Calculated properties

1. Al₂GaP₂Sb in I-4m2, no. 119, 1 GPa: GGA-PBEsol atomic volume 23 Å³/atom
2. MgPb₄S₅ in R-3m, no. 166: HSE atomic volume 25 Å³/atom
3. ordered Mg₂In₀.₅Ga₀.₅PN₄ in Pm, no. 6: MACE-MPA-0 (machine-learned potential) atomic volume 12 Å³/atom
4. Ag in Fm-3m, +2% uniaxial strain along [110]: GGA-PBEsol atomic volume 17 Å³/atom; vs measured: unstrained Ag (Fm-3m): volume = 17.06 Å³/atom (diffraction)
5. Al₄V₂Hf in I4/mmm, no. 139: MS-PBEl atomic volume 16 Å³/atom
6. PtTaSi in Pnma, no. 62: GGA-PBEsol atomic volume 15 Å³/atom
7. ordered Ta₀.₅Nb₀.₅As₀.₅P₀.₅ in Pc, no. 7: OFR2 atomic volume 16 Å³/atom
8. AuCu2Zn in I-4m2: MACE-MPA-0 (machine-learned potential) atomic volume 14 Å³/atom
9. AgCoPd2As2 in P-4m2: r2SCAN+rVV10 atomic volume 15 Å³/atom
10. Mg3Cd2O5 in R-3m: r²SCAN atomic volume 11 Å³/atom
11. chalcopyrite AgAlSe2 in I-42d: PET-OMat-S (machine-learned potential) atomic volume 25 Å³/atom; vs measured: volume = 23.83 Å³/atom (diffraction)
12. Ca2P in I41/amd: r2SCAN+SOC atomic volume 34 Å³/atom
13. Ge₂SiC in P-4m2, no. 115: LDA atomic volume 16 Å³/atom
14. VMo2B2 in P4/mbm: SCAN atomic volume 11 Å³/atom
15. rhombohedral antimony, +0.5% (11-20) biaxial strain: SevenNet-l3i5 (machine-learned potential) atomic volume 32 Å³/atom; vs measured: unstrained Sb (R-3m): volume = 30.20 Å³/atom (diffraction)
16. Ir₂RuW in I4/mmm, no. 139: r²SCAN atomic volume 14 Å³/atom
17. ordered In₀.₂Ga₀.₄Al₀.₄As in I-4m2, no. 119: SevenNet-0 (machine-learned potential) atomic volume 25 Å³/atom
18. Ni₃CoFe₈ in C2/m, no. 12: HSE12s (remark: doubtful) atomic volume 13 Å³/atom
19. ordered KVBr₂.₅Cl₀.₅ in Amm2, no. 38: vdW-DF2 (remark: not the ground state) atomic volume 31 Å³/atom
20. Ga₃P₂As in I-4m2, no. 119: r²SCAN atomic volume 21 Å³/atom
21. ordered Al₀.₅In₀.₅P₀.₂₅As₀.₂₅Sb₀.₅ in Cm, no. 8: MACE-MPA-0 (machine-learned potential) atomic volume 28 Å³/atom
22. ZnLaSi in P-6m2, no. 187: GGA-PBEsol atomic volume 22 Å³/atom
23. VTaMgO₂F₈ in Cm, no. 8: BEEF-vdW atomic volume 16 Å³/atom
24. tetragonal yttrium fluorosulfide: PET-OMat-S (machine-learned potential) atomic volume 16 Å³/atom; vs measured: YSF (P63/mmc): volume = 19.75 Å³/atom (diffraction)
25. silver gallium selenide (AgGaSe₂) in P-4m2, no. 115: MACE-MPA-0 (machine-learned potential) atomic volume 26 Å³/atom; vs measured: AgGaSe2 (I-42d): volume = 24.42 Å³/atom (diffraction)
26. Al₂FeMn in P4/mmm, no. 123, -1% (100) biaxial strain: HSE atomic volume 14 Å³/atom
27. AlCuNiTi in F-43m, no. 216, +0.5% (001) biaxial strain: r²SCAN atomic volume 13 Å³/atom
28. AgAuSc in P4/mmm, no. 123: r2SCAN+SOC atomic volume 18 Å³/atom
29. CsPH₂ in Imm2, no. 44: SOGGA atomic volume 25 Å³/atom
30. TiHf₂N₃ in Immm, no. 71: HISS atomic volume 11 Å³/atom
31. InGa5P5Sb in P3m1: GFN1-xTB (tight binding) atomic volume 24 Å³/atom
32. ordered Mg₀.₅Hg₀.₅SnAs₀.₅P₁.₅ in P1, no. 1: r²SCAN atomic volume 26 Å³/atom